{"formula": "BaCoGa6", "sg": "P4/mmm", "xc": "SevenNet-0 (machine-learned potential)", "minimum optical phonon frequency ω_min at the Γ point (imaginary modes negative) [cm⁻¹]": 52.80}
{"formula": "Rb2SI4", "sg": "I4/mmm, no. 139", "xc": "AM05", "B0 [GPa]": 6}
{"formula": "PbHg2ZnSe4", "sg": "R3m, no. 160", "xc": "DFT-HSE06", "calculated VBM–CBM gap [eV]": 0.87}
{"formula": "YScCSe", "sg": "P63mc", "xc": "DFT-r2SCAN", "unit-cell edge length a [Å]": 3.642, "c lattice constant [Å]": 12.77, "density [g/cc]": 5.090, "nearest-neighbor distance averaged over all atoms [Å]": 2.528}
{"formula": "CoPt2Cu2", "sg": "P-3m1", "case": "+1.2% uniaxial strain along [0001]", "xc": "OFR2", "magnetic moment per atom [μB per atom]": 0.44}
{"formula": "Ni2AuAgIn2", "sg": "Amm2", "xc": "revTPSS", "density of states within about 0.2 eV of the Fermi energy [states/eV per atom]": 0.474}
{"formula": "Pt4MgGa5", "sg": "Cm, no. 8", "case": "+1% uniaxial strain along [001]", "xc": "DFT-r2SCAN", "V/N [Å^3/atom]": 16.6}
{"formula": "Sc2Ni6B", "sg": "Fm-3m, no. 225", "xc": "DFT-HSE06", "density of states within about 0.2 eV of the Fermi energy [states/eV per atom]": 0.641}
{"formula": "Li3PO4", "sg": "Pnma", "case": "+1% biaxial strain in the (010) plane", "xc": "DFT-PBEsol", "V/N [Å^3/atom]": 9.9, "experimental value": "unstrained Li3PO4 (Pnma): volume 9.83 Å³/atom (diffraction)"}
{"formula": "TiRhAuSn", "sg": "F-43m, no. 216", "xc": "DFT (LDA)", "density of states within about 0.2 eV of the Fermi energy [states/eV per atom]": 0.732, "Fermi velocity averaged over the Fermi surface [10⁵ m/s]": 3.007}
{"formula": "Li2SnF6 (lithium hexafluorostannate)", "sg": "P-31m, no. 162", "xc": "HSE12s", "calculated Eg (direct) [eV]": 8.430}
{"formula": "CuAg5Sn2", "sg": "Pm", "case": "-1.5% uniaxial strain along [001], other dimensions held", "xc": "DFT-PBEsol", "density of states within about 0.2 eV of the Fermi energy [states/eV per atom]": 0.258}
{"formula": "CaSe2", "sg": "C2/c, no. 15", "xc": "Hartree-Fock", "V/N [Å^3/atom]": 29.8}
{"formula": "ScOs2", "sg": "Fd-3m, no. 227", "case": "on the lattice of NpOs2", "xc": "DFT-r2SCAN", "B0 [GPa]": 175}
{"formula": "AgCNSe", "sg": "Pnnm, no. 58", "xc": "DFT-r2SCAN", "direction-averaged hole mass mh (harmonic mean) [m_e]": 0.696, "optical transition energy (median) [eV]": 6.338}
{"formula": "Cd5Pb3S7Te", "sg": "Cm, no. 8", "xc": "MACE-MPA-0 (machine-learned potential)", "V/N [Å^3/atom]": 30.0}
{"formula": "Fe6GaGe", "sg": "P-6m2", "xc": "SCAN", "remark": "doubtful: it includes the strain energy of another functional's geometry", "formation energy from the elements [eV atom⁻¹]": -0.14}
{"formula": "Fe3Co6Ni2Pd4", "sg": "Cm", "case": "Cm order with 33% unlike pairs", "xc": "DFT-HSE06", "remark": "doubtful: the cells may be in different spin or electronic states, so their differences needn't come from the stated change", "density of states within about 0.4 eV of the Fermi energy [states/eV per atom]": 0.359, "spin polarization near the Fermi level [%]": -37.22}
{"formula": "MgHf2C", "sg": "R3m, no. 160", "case": "on the lattice of MgTi2C", "xc": "r2SCAN+rVV10", "density of states within about 0.2 eV of the Fermi energy [states/eV per atom]": 0.666, "Fermi velocity averaged over the Fermi surface [10⁵ m/s]": 3.127}
{"formula": "Co2AgNi2Al5", "sg": "Amm2, no. 38", "xc": "MS1", "density of states within about 0.2 eV of the Fermi energy [states/eV per atom]": 0.357, "spin polarization near the Fermi level [%]": -5.07, "largest on-site spin moment [μ_B]": 0.980}
{"formula": "Sn3Se4", "sg": "C2/m", "case": "-1% biaxial strain in the (001) plane", "xc": "DFT-r2SCAN", "V/N [Å^3/atom]": 27.8}
{"formula": "C2H4N2S2", "sg": "P21/c", "case": "at 2 GPa", "xc": "r2SCAN+D3(BJ)", "unit-cell edge length a [Å]": 3.707, "b lattice parameter [Å]": 7.480, "c lattice constant [Å]": 8.057, "density [g/cc]": 1.839, "nearest-neighbor distance averaged over all atoms [Å]": 1.179, "smallest first-neighbour distance of nitrogen [Å]": 1.032}
{"formula": "KNaNb2S6", "sg": "Pmm2", "xc": "SCAN", "remark": "doubtful: it relaxed to a cell whose proportions differ from the given one's by over 8%", "formation energy from the elements [eV atom⁻¹]": -1.07}
{"formula": "Si2H12B2N2", "sg": "P21/c, no. 14", "xc": "DFT-HSE06", "remark": "doubtful", "direction-averaged hole mass mh (harmonic mean) [m_e]": 2.341}